* TlFeF4 (P4/mbm): r²SCAN+U V/N 15.3 Å^3/atom
* NaMn2FeO6 (Pmmn): r²SCAN V/N 9.5 Å^3/atom
* Zr9O (C2/m): r²SCAN V/N 21.4 Å^3/atom
* low-cristobalite AlPO4 (C2221): r²SCAN V/N 14.7 Å^3/atom; vs experimental value: AlPO4 (P3121): volume = 12.86 Å³/atom (diffraction)
* Gd4MnFeCl2 (P3m1): GGA-PBE V/N 27.3 Å^3/atom
* scheelite-type CaZnF4: r²SCAN+rVV10 V/N 12.4 Å^3/atom; vs experimental value: volume = 13.00 Å³/atom (diffraction)
* CsBiF6 (R-3): HSE V/N 20.6 Å^3/atom; vs experimental value: volume = 18.78 Å³/atom (diffraction)
* Er3Nb2B10 (P6/mmm): GGA-PBE V/N 10.5 Å^3/atom
* Ca2Hf5O12 (P1), spin polarisation off: GGA-PBE V/N 12.7 Å^3/atom
* Zn2CoSbO6 (R3): r²SCAN+U V/N 10.3 Å^3/atom
* CaCu5 (P6/mmm): r²SCAN V/N 14.7 Å^3/atom
* Li3Y3Al8 (Immm): GGA-PBE V/N 19.6 Å^3/atom
* UO2 (Fm-3m): r²SCAN+U V/N 13.8 Å^3/atom; vs experimental value: volume = 13.63 Å³/atom (diffraction)
* Rb2Hg3S4 (Ibam): r²SCAN V/N 28.2 Å^3/atom
* SrAuO2I (Cmcm): HSE V/N 23.2 Å^3/atom
* spinel LiCrGeO4 (Imma): r²SCAN V/N 9.5 Å^3/atom
* ThTe (P63/mmc): r²SCAN V/N 31.7 Å^3/atom; vs experimental value: ThTe (Pm-3m): volume = 28.02 Å³/atom (diffraction)
* KMoO2(AsO4) (P-1): r²SCAN+rVV10 V/N 14.0 Å^3/atom; vs experimental value: KMoO2(AsO4) (Pnma): volume = 13.70 Å³/atom (293 K, diffraction)
* RbMn4SbTe3 (Cmcm): r²SCAN+rVV10 V/N 32.6 Å^3/atom
* LiClO4 (I-4): HSE V/N 16.2 Å^3/atom; vs experimental value: LiClO4 (Pnma): volume = 12.05 Å³/atom (diffraction)
* Ni2ZrSn (Fm-3m): r²SCAN V/N 15.4 Å^3/atom; vs experimental value: volume = 15.38 Å³/atom (diffraction)
* tetragonal spinel Mn3O4: HSE V/N 11.2 Å^3/atom; vs experimental value: volume = 11.21 Å³/atom (diffraction)
* TlBiTe2 (P63/mmc): r²SCAN+rVV10 V/N 34.9 Å^3/atom
* Zn3N2 (P6/mmm): r²SCAN V/N 27.2 Å^3/atom
* Ba2TiReO6 (P21/m): r²SCAN+U V/N 14.9 Å^3/atom
* Lu6RuTe2 (P-62m): GGA-PBE V/N 25.3 Å^3/atom
* A15 Nb3Al (Pm-3n): GGA-PBE V/N 17.5 Å^3/atom
* Sr2CdWO6 (R-3): r²SCAN+rVV10 V/N 13.5 Å^3/atom
* ZrIrP (P-6m2): r²SCAN V/N 16.6 Å^3/atom
* MgZnTi2O6 (P-1): r²SCAN V/N 10.3 Å^3/atom
* EuBeSbO5 (C2/c): r²SCAN V/N 11.6 Å^3/atom
* NaSiH3 (R3m): GGA-PBE V/N 18.5 Å^3/atom